DFT results

| Crystal | Space group | Case | Functional | Volume per atom [A^3/atom] | experiment |
|---|---|---|---|---|---|
| orthorhombic BeHg3SeTe3 | Pmm2, No. 25 | - | PBEsol | 29.6 | - |
| In4Bi3Se | I-42m | - | r2SCAN | 37.5 | - |
| rhombohedral Sn2AlCuO6 | R3, No. 146 | at a pressure of 16 GPa | BLYP | 10.7 | - |
| tetragonal ZnAgLiBr4 | I-4, No. 82 | - | TM | 27.0 | - |
| orthorhombic Zn3CdSeTe3 | Pmm2, No. 25 | - | PET-OMat-S (machine-learned potential) | 29.6 | - |
| BaSrIn | F-43m | - | AM05 | 45.8 | - |
| orthorhombic SnGaAg2Sr | Imm2, No. 44 | - | optB88-vdW | 24.6 | - |
| triclinic TiZrHfTe5S | P1, No. 1 | - | rVV10 | 29.2 | - |
| beta-GaS | P63/mmc, No. 194 | [0001] axis strained uniaxially by -1.5% | r2SCAN+D3(BJ) | 21.2 | unstrained GaS (P63/mmc): volume = 21.57 Å³/atom (diffraction) |
| trigonal AuPdV2S4 | P-3m1, No. 164 | - | r2SCAN | 16.4 | - |
| ZnSe | - | - | r2SCAN | 22.7 | volume = 22.76 Å³/atom (diffraction) |
| trigonal W2PtCoP4 | P-3m1, No. 164 | - | PBEsol | 13.8 | - |